Calculations on B2 FeV with LDA yield a volume of 11.1 Å³/atom. Measurements on it find a volume of 12.32 Å³/atom (diffraction).
With HSE06@PBE, we obtain for ordered InGa0.5Al0.5O3 (Cm) a calculated band gap of 3.38 eV.
Calculations on MgZn5O6 (C222) (+3% uniaxial strain along [001]) with r2SCAN+rVV10 yield an electron effective mass of 0.22 m_e.
With PBE, we obtain for Cr4CN3 (Pmmm) a magnetic moment of 0.85 μB/atom.